DFT results

1. δ-diyttrium trisulfide: B3LYP heat of formation -2.43 eV per atom [measured: formation enthalpy = -1180 kJ/mol, or -2.446 eV/atom (298 K)]
2. cubic Laves phase TmPt2: r2SCAN+D3 cell parameter a 7.550 Å [measured: a = 7.556 Å (diffraction)]
3. cubic zirconium(IV) carbide: rev-vdW-DF2 compression modulus 229 GPa [measured: bulk modulus = 206 GPa (298 K)]
4. Be3Mn4Si3O12S [P-43n]: BEEF-vdW (remark: in its own antiferromagnetic order) net magnetization 0.00 μ_B/atom
5. LaCuOSe [P4/nmm]: vdW-DF-cx V/N 17.5 A^3/atom [measured: volume = 18.19 Å³/atom (diffraction)]
6. dipotassium magnesium dicarbonate [R-3m]: rVV10, Reuss's bound, as under hydrostatic pressure compression modulus 57 GPa [measured: bulk modulus = 57 GPa (single crystal, synchrotron single-crystal XRD in a diamond-anvil cell)]
7. gadolinium copper oxide [I4/mmm]: r2SCAN, with PBEsol+U's ε∞ εs 20.3 [measured: static permittivity = 13.5 (single crystal, in the basal plane, 300 K, infrared reflectance)]
8. Rb2AgVS4 [Fddd]: r2SCAN+D4 heat of formation -1.12 eV per atom